{"compound": "rubidium aluminum molybdate", "space_group": "P-3, No. 147", "method": "HSE06", "calculated band-gap energy [eV]": 5.6}
{"compound": "LuAuO2", "space_group": "P63/mmc, No. 194", "method": "HSE06", "calculated band-gap energy [eV]": 3.6}
{"compound": "Cs3Sn2Br7", "space_group": "I4/mmm, No. 139", "system": "start: r²SCAN", "method": "GW (G0W0@r²SCAN)", "calculated band-gap energy [eV]": 2.0}
{"compound": "cesium hexachloroniobate(V)", "space_group": "R-3, No. 148", "method": "PBE", "calculated band-gap energy [eV]": 2.2}
{"compound": "NaLiLa2S4", "space_group": "R-3m", "method": "r²SCAN+rVV10", "calculated band-gap energy [eV]": 2.7}
{"compound": "SrRh2As2", "space_group": "I4/mmm", "method": "r²SCAN+rVV10", "calculated band-gap energy [eV]": 0.0}
{"compound": "Cu2ZnB2S5", "space_group": "Cm, No. 8", "method": "HSE06", "calculated band-gap energy [eV]": 1.6}
{"compound": "NaHSe", "space_group": "P21/m", "method": "r2SCAN", "calculated band-gap energy [eV]": 3.2}
{"compound": "thulium hydroxide", "space_group": "R3c, No. 161", "method": "HSE06", "remark": "4f levels left out", "calculated band-gap energy [eV]": 6.2}
{"compound": "Sn2SeCl2", "space_group": "P-3m1, No. 164", "method": "HSE06", "calculated band-gap energy [eV]": 1.5}
{"compound": "NaLiTe", "space_group": "Pnma", "method": "HSE06", "calculated band-gap energy [eV]": 3.2}
{"compound": "HoLuS3", "space_group": "R32, No. 155", "method": "r²SCAN+rVV10", "remark": "4f levels left out", "calculated band-gap energy [eV]": 2.2}
{"compound": "NiMnO3", "space_group": "P-31c, No. 163", "method": "r²SCAN+U", "calculated band-gap energy [eV]": 2.0, "experimental value": "NiMnO3 (rhombohedral, R-3): band gap = 2.2 eV (nanostructure, UV-visible absorption)"}
{"compound": "Li2GeTeO6", "space_group": "R3", "method": "HSE06", "calculated band-gap energy [eV]": 5.3, "experimental value": "band gap = 4.65 eV (powder, diffuse reflectance)"}
{"compound": "Yb2Ta2WGe4", "space_group": "P21/c, No. 14", "method": "r2SCAN", "calculated band-gap energy [eV]": 0.0}
{"compound": "CsAg2As", "space_group": "I41/amd, No. 141", "method": "HSE06", "calculated band-gap energy [eV]": 1.3}
{"compound": "NiMn(OH)6", "space_group": "P1, No. 1", "method": "r²SCAN+U+rVV10", "calculated band-gap energy [eV]": 2.4}
{"compound": "KCu2NbSe4", "space_group": "Ama2, No. 40", "method": "PBE", "calculated band-gap energy [eV]": 1.4}
{"compound": "SmHoIn2O6", "space_group": "Amm2", "method": "optB86b-vdW", "remark": "4f levels left out", "calculated band-gap energy [eV]": 2.5}
{"compound": "NbNF2", "space_group": "P4mm, No. 99", "method": "HSE06", "calculated band-gap energy [eV]": 2.2}
{"compound": "Th3Au4", "space_group": "R-3, No. 148", "method": "r2SCAN", "calculated band-gap energy [eV]": 0.0}
{"compound": "TiNb3C2", "space_group": "Pm, No. 6", "method": "r²SCAN+rVV10", "calculated band-gap energy [eV]": 0.0}
{"compound": "NaSr2IO6", "space_group": "P21/c, No. 14", "method": "HSE06", "calculated band-gap energy [eV]": 4.8}
{"compound": "Li2RaZn2O4", "space_group": "C2/m, No. 12", "method": "r2SCAN", "calculated band-gap energy [eV]": 2.9}
{"compound": "AcBiTe", "space_group": "Pnma, No. 62", "method": "HSE06", "calculated band-gap energy [eV]": 0.0}
{"compound": "Sr5CaAl2O8F2", "space_group": "Fmm2, No. 42", "method": "r2SCAN", "calculated band-gap energy [eV]": 5.1}
{"compound": "K2CoPdF6", "space_group": "R32", "method": "r²SCAN+U", "calculated band-gap energy [eV]": 1.9}
{"compound": "Fe3(HPO4)2(OH)5·2H2O", "space_group": "P1, No. 1", "method": "r²SCAN+U+rVV10", "calculated band-gap energy [eV]": 2.5}
{"compound": "copper silver selenide", "space_group": "Cmcm, No. 63", "method": "r2SCAN", "calculated band-gap energy [eV]": 0.1}
{"compound": "Li2CdGeSe4", "space_group": "Pmn21, No. 31", "method": "HSE06", "calculated band-gap energy [eV]": 2.5, "experimental value": "Li2CdGeSe4 (Pna21): band gap = 2.5 eV (powder, diffuse reflectance)"}
{"compound": "Cu2ZrF6", "space_group": "P-31m, No. 162", "method": "HSE06+D3", "calculated band-gap energy [eV]": 3.1}
{"compound": "cubic copper(I) sulfide", "method": "HSE06", "calculated band-gap energy [eV]": 0.3, "experimental value": "Cu2S (phase not stated): band gap = 1.2 eV"}